| formula | space group | case | experimental value | functional | mean atomic volume [Å^3/atom] |
|---|---|---|---|---|---|
| AlPO4·6H2O | P6_3mc | - | - | r2SCAN+rVV10 | 9.3 |
| TiMnSi | P-62m | no spin | - | r2SCAN | 12.8 |
| MgAl2O4 spinel | - | - | volume 9.87 Å³/atom (diffraction) | r2SCAN+rVV10 | 9.4 |
| LaAuO2 | R-3m | - | - | r2SCAN | 19.4 |
| ClO2F | P2_12_12_1 | - | - | r2SCAN+rVV10 | 14.8 |
| Sr2MgO2Br2 | I4/mmm | - | - | r2SCAN+rVV10 | 19.5 |
| LiTbS2 | R-3m | - | - | r2SCAN+rVV10 | 20.3 |
| Mn3W2Cl12 | P31m | - | - | r2SCAN+U+rVV10 | 23.7 |